Simulation summary

cubic Zr3Al (#221) by PBEsol -> average volume per atom 20.3 A^3/atom; vs lab value: volume 21.18 Å³/atom (diffraction)
hexagonal SbPbS2 (#194) by PBE -> average volume per atom 28.6 A^3/atom
cubic HgAg3 (#221) by r2SCAN+rVV10 -> average volume per atom 18.1 A^3/atom
Mg2PdAg (P4/mmm), +2.4% biaxial strain in the (110) plane by PBE -> average volume per atom 17.8 A^3/atom
fluorite-type CoSi2 (#225), -1.5% (110) biaxial strain by GFN1-xTB (tight binding) -> average volume per atom 13.5 A^3/atom; vs lab value: unstrained CoSi2 (Fm-3m): volume 12.87 Å³/atom (diffraction)
trigonal AlBNP (#156) by PET-OMat-S (machine-learned potential) -> average volume per atom 11.6 A^3/atom
orthorhombic Y2Mg3Ag5 (#38) by PET-MAD-S 1.6 (machine-learned potential) -> average volume per atom 22.1 A^3/atom
Sn2PtS5Se (P3m1), -0.5% uniaxial strain along [0001] by PBE+D3(BJ) -> average volume per atom 21.1 A^3/atom
HfZrSi2S8 (I-4m2) by PBEsol -> average volume per atom 20.6 A^3/atom
rhombohedral Al8AsP3Sb4 (#160), under 4.5 GPa pressure by CHGNet 0.3.0 (machine-learned potential) -> average volume per atom 23.2 A^3/atom
tetragonal YSi2VO8 (#119) by RPBE -> average volume per atom 11.2 A^3/atom
rhombohedral MgZnTe2 (#160), under 1 GPa pressure by PET-MAD-S 1.6 (machine-learned potential) -> average volume per atom 30.3 A^3/atom